Computed values

HSE06 predicts that trigonal Zn3Hg2MgS6 [P3m1] (at 1 GPa) (remark: without LO-TO splitting) has a highest-frequency Γ mode without LO–TO splitting of 393 cm^-1.
HSE06 predicts that tetragonal ZnCN2 [I-42d] (at 4 GPa) has a calculated minimum direct band gap of 5.427 eV.
HSE06 predicts that monoclinic ordered Al0.25Sc0.25In0.5N [C2/m] has a calculated band gap of 2.67 eV.
rVV10 predicts that orthorhombic BiN2F5 [Immm] has a m_e* of 1.57 mₑ.
HSE06 gives hexagonal InV3C2 [P6_3/mmc] an enthalpy of formation of -0.54 eV/atom.
RPA@r2SCAN gives GaAlN2 [I-42d] an enthalpy of formation of -1.11 eV/atom.
HSE06 gives cubic ordered PdIn0.5Ga0.5 [Fm-3m] a calculated band gap of 0.00 eV.
MS2 predicts that cubic AuBa2As [Fm-3m] has a calculated band gap of 0.60 eV.
PBEsol predicts that α-B (+0.75% uniaxial strain along [11-20]) has a cell volume per atom of 7.2 Å3/atom. In experiments on unstrained B (R-3m), the volume is 7.32 Å³/atom (diffraction).
HSE06 predicts that zinc-blende ZnSe [F-43m] (-1% biaxial strain in the (110) plane) has a calculated band gap of 2.44 eV. In the lab, unstrained ZnSe (zincblende, F-43m) shows a band gap of 2.67 eV.
LDA gives tetragonal ZnLaSi3 [I-4m2] a cell volume per atom of 18.2 Å3/atom.
HSE06 predicts that tetragonal Cu3Ni [I4/mmm] (remark: doubtful: it includes the strain energy of another functional's geometry) has an enthalpy of formation of 0.07 eV/atom.
GAM predicts that tetragonal Ca2SrNAs [P4/mmm] has a cell volume per atom of 24.4 Å3/atom.
PET-OMat-S (machine-learned potential) gives rhombohedral TaLuC2 [R-3m] an enthalpy of formation of -0.66 eV/atom.
r2SCAN predicts that cubic BiIrS [P2_13] (remark: without LO-TO splitting) has a highest-frequency Γ mode without LO–TO splitting of 329 cm^-1. As measured, it has a highest zone-centre phonon of 328.8 cm⁻¹ (single crystal, 295 K, Raman).
PBEsol gives orthorhombic ZrSc3 [Cmmm] an electron-phonon resistivity at 300 K of 62.8 μΩ cm.